Computed values

| Compound | Symmetry | Case | Method | Volume [Å³/atom] | lab value |
|---|---|---|---|---|---|
| Co1 Mo1 Ru1 Ta1 | Pmmm | - | PBE | 14.5 | - |
| NaCl-type tin antimonide | - | +1.6% biaxial strain in the (001) plane | PBEsol | 29.0 | unstrained SnSb (Fm-3m): volume 28.79 Å³/atom (diffraction) |